Computed values

wurtzite SiGe [P63mc], at 1.5 GPa; ωB97X; calculated smallest direct gap 5.508 eV
PbO2 [I41/amd, #141]; DFT (PBEsol); density of states within about 0.4 eV of the Fermi level 0.784 states/eV per atom
Fe2Ni3Co [P2/m, #10]; vdW-DF; density of states within about 0.2 eV of the Fermi level 0.729 states/eV per atom; spin polarisation near the Fermi level -57.70 %; largest spin moment on one atom 2.628 μB
La3CdAl3Ge2 [P-62m]; r2SCAN meta-GGA; density of states within about 0.2 eV of the Fermi level 0.333 states/eV per atom
Mg4TeSe3 [Pm-3m, #221], under biaxial strain of -1% in the (111) plane; PET-OMat-S (machine-learned potential); energy relative to the unstrained cell 1.656 meV/atom; mean in-plane stress, positive in tension -1.206 GPa
Al4SbN3 [Cm]; DFT (PBEsol); volume 15 Å³/atom
VS2 [R-3m, #166]; HSE06 hybrid DFT (remark: doubtful); calculated band gap 0.5 eV
Rh2Ir [P-3m1, #164]; r2SCAN meta-GGA; volume 14 Å³/atom
Au2KCs3P2 [Pm, #6]; r2SCAN meta-GGA; calculated smallest direct gap 1.074 eV
Ta2TiC3 [C2/m, #12]; HSE06 hybrid DFT; volume 11 Å³/atom
NiTa3 [Pm-3n, #223]; PET-OMat-S (machine-learned potential); volume 16 Å³/atom
Cs2PoBr2Cl4 [I4/mmm, #139]; r2SCAN meta-GGA; volume 35 Å³/atom
BaCa [Pmmn], on the lattice of BaSr; HSE12s; density of states within about 0.2 eV of the Fermi level 1.044 states/eV per atom; mean Fermi velocity 2.431 10⁵ m/s
Sn2Ba [P63/mmc, #194]; HSE06 hybrid DFT; formation energy -0.6 eV/atom
V3TiC4 [Pmm2, #25]; r2SCAN-L; volume 12 Å³/atom
BeO2 [Pa-3, #205], ε_biax = +2% in the (001) plane, all other strains zero; DFT (PBEsol); energy relative to the unstrained cell 7.496 meV/atom; mean in-plane stress, positive in tension 8.749 GPa
K2H2Se [C2/c, #15], with the lattice vectors of K2H2Te; DD-RSH-CAM; calculated band gap 5.1 eV
MgSrBaAs2 [Cmc21, #36]; DFT (PBEsol); hole mass (harmonic mean over directions) 0.332 m_e; shear modulus (Hill average) 25.03 GPa; Young's modulus (Hill average) 62.15 GPa; Poisson's ratio (Hill average) 0.241; longitudinal speed of sound in a polycrystal 4.050 km/s
In2Sb2S3Se3 [R3m], +1% biaxial strain in the (0001) plane; HSE06+D3(BJ); volume 24 Å³/atom
KMg4SbBi2 [P4/mmm], +2.4% uniaxial strain along [001]; TM; volume 31 Å³/atom
SnSi4C5 [Imm2, #44]; DFT-LDA; mean electron effective mass 0.30 m_e
RbTlCu2I4 [I222]; HSE06 hybrid DFT; density 4.570 g/cm³; mean distance to the nearest neighbour 2.731 Å; lattice constant a 8.452 Å; lattice constant b 8.994 Å; lattice constant c 8.838 Å; mean distance from Cu to its 3 nearest neighbours 2.581 Å
ZnAuNiSr [R3m, #160]; HSE06 hybrid DFT (remark: without LO-TO splitting); highest zone-center phonon frequency 201 cm-1
Ga2S2Te [Cc, #9], ε = +3% along [100], all other strain components zero; evGW0@PBEsol; calculated smallest direct gap 2.954 eV
TlGaMgSe2Te2 [C2, #5]; r2SCAN meta-GGA; formation energy -0.6 eV/atom
Ti2WIn [P4/mmm]; DFT (PBEsol); density of states within about 0.2 eV of the Fermi level 0.663 states/eV per atom; mean Fermi velocity 3.368 10⁵ m/s; shear modulus (Hill average) 71.39 GPa; Young's modulus (Hill average) 184.2 GPa; elastic constant C11 247.6 GPa; elastic constant C12 112.5 GPa
In2CdPt9 [P-3m1, #164]; rSCAN (remark: doubtful: it includes the strain energy of another functional's geometry); formation energy -0.4 eV/atom
InCaGeH [P3m1, #156]; DFT-LDA; formation energy -0.4 eV/atom
SrCO3 [R3m, #160], ε_[0001] = -1.5%, uniaxial; DFT (PBEsol); lowest optical phonon at the zone centre (negative if imaginary) 131.3 cm⁻¹
TiSc2CaO6 [R-3, #148]; DFT (PBEsol); static dielectric constant 22
Pt4BaO8 [R-3m, #166]; r2SCAN-L (remark: doubtful: it includes the strain energy of another functional's geometry); formation energy -0.9 eV/atom
ErCsS2 [R-3m, #166], under biaxial strain of +2.4% in the (0001) plane; DFT (PBEsol); lattice constant a 4.136 Å; lattice constant c 23.20 Å; density 5.281 g/cm³; mean distance to the nearest neighbour 2.929 Å; shortest distance from Cs to its first shell of neighbours 3.454 Å; longest distance from Cs to its first shell of neighbours 3.454 Å; vs measured: unstrained ErCsS2 (R-3m): a = 4.039, c = 24.017 Å